[r2SCAN+D3] wolframite InTaO4: formation energy from the elements = -2.65 eV per atom
[G0W0 from HSE06] K4Nb2S11 in Pca2_1, no. 29, geometry: r2SCAN-rVV10: calculated energy gap = 3.09 eV
[r2SCAN+rVV10] rhombohedral CsGeI3: V/N = 42.0 Å³ per atom; vs observed: volume = 42.79 Å³/atom (293 K, diffraction)
[r2SCANh] Ca4GdO(BO3)3 in Cm: formation energy from the elements = -3.23 eV per atom
[BEEF-vdW] α-Zn3P2 in P42/nmc: V/N = 19.2 Å³ per atom; vs observed: volume = 18.59 Å³/atom (diffraction)
[PBE] rock-salt PbSe in Fm-3m: V/N = 30.0 Å³ per atom; vs observed: volume = 28.71 Å³/atom (diffraction)
[HSEsol] double perovskite Ba2CoWO6: high-frequency dielectric constant = 4.63
[AM05] fluorite-type CoSi2 in Fm-3m: V/N = 12.4 Å³ per atom; vs observed: volume = 12.87 Å³/atom (diffraction)
[optB86b-vdW] magnesite (MgCO3) in R-3c: formation energy from the elements = -2.19 eV per atom; vs observed: formation enthalpy = -2.2714 eV/atom (298 K)
[r2SCAN] BaV6O11 in P6_3/mmc, no. 194: isotropic modulus of rigidity = 94.4 GPa, aggregate Young's modulus = 245 GPa, isotropic Poisson's ratio = 0.298, elastic modulus C11 = 351 GPa, elastic modulus C12 = 172 GPa, elastic modulus C13 = 125 GPa
[vdW-DF3-opt2] Li2MoO3(TeO3) in P2_1/c, no. 14: formation energy from the elements = -1.96 eV per atom
[optB86b-vdW] 1T-SnSe2: V/N = 26.2 Å³ per atom; vs observed: volume = 25.74 Å³/atom (diffraction)